First-principles data

When K2PdAs2 (space group #63) is calculated with GGA-PBE, the ΔE_f is -0.52 eV/atom. When sodium yttrium chloride (Na3YCl6) (space group #148) is calculated with GGA-PBEsol, the ΔE_f is -2.05 eV/atom. When PdNiGe2 (space group Pmn21) is calculated with GGA-PBEsol (remark: doubtful: it includes the strain energy of another functional's geometry), the ΔE_f is -0.39 eV/atom. When InAlGaSbAs2 (space group C2) is calculated with r²SCAN, the ΔE_f is -0.37 eV/atom. When dipotassium peroxide (KO) (space group #189) is calculated with GGA-PBE, the ΔE_f is -1.05 eV/atom. Measurements on K2O2 (Cmce) find a formation enthalpy of -494.1 kJ/mol (298.15 K). We ran PET-OMAD-S (machine-learned potential) on Zn3Ag5 (space group #38) and found that its ΔE_f is -0.06 eV/atom. When SiGe3 (space group #156) is calculated with GGA-PBEsol, the ΔE_f is 0.03 eV/atom. We ran PBE+D3(BJ) on argutite (germanium oxide) (remark: doubtful: it includes the strain energy of another functional's geometry) and found that its ΔE_f is -1.57 eV/atom. When it is measured, the formation enthalpy is -580.1 kJ/mol, or -2.004 eV/atom (298.15 K). We ran DFT-LDA on a 2D form of BaZrTe6 (space group #38) (1 monolayer) (remark: doubtful: it includes the strain energy of another functional's geometry) and found that its ΔE_f is -0.69 eV/atom. We ran GGA-PBEsol on NbWS4 (space group #8) (remark: doubtful: it includes the strain energy of another functional's geometry) and found that its ΔE_f is -1.03 eV/atom. We ran SevenNet-0 (machine-learned potential) on Li4H8O4Br3Cl (space group #6) and found that its ΔE_f is -1.35 eV/atom. When InGaP2 (space group P3m1) is calculated with GGA-PBE, the ΔE_f is -0.29 eV/atom. When cadmium monoantimonide (CdSb) (space group #61) is calculated with r²SCAN (remark: doubtful: it includes the strain energy of another functional's geometry), the ΔE_f is -0.09 eV/atom. Measurements on it find a formation enthalpy of -14.4 kJ/mol (298 K). We ran GGA-PBEsol on NaCl-type scandium monoselenide and found that its ΔE_f is -1.68 eV/atom. We ran GGA-PBEsol on Nb4CN3 (space group #221) and found that its ΔE_f is -1.03 eV/atom. When Ga4N3Cl3 (space group Cm) is calculated with DFT-LDA (remark: doubtful: it includes the strain energy of another functional's geometry), the ΔE_f is -0.76 eV/atom.